## MnTiO3 (R3c), -3% biaxial strain in the (0001) plane
MACE-MPA-0 (machine-learned potential) results
atomic volume: 11.1 Å3/atom
expt.: unstrained MnTiO3 (R-3): volume 10.89 Å³/atom (diffraction)

## Al3Ga2InN6 (P3m1, trigonal), biaxially strained by -2.4% in the (10-10) plane, cell otherwise fixed
PBE results
E_strain: 18.67 meV/atom
average in-plane stress (σxx + σyy)/2 (tensile > 0): -11.03 GPa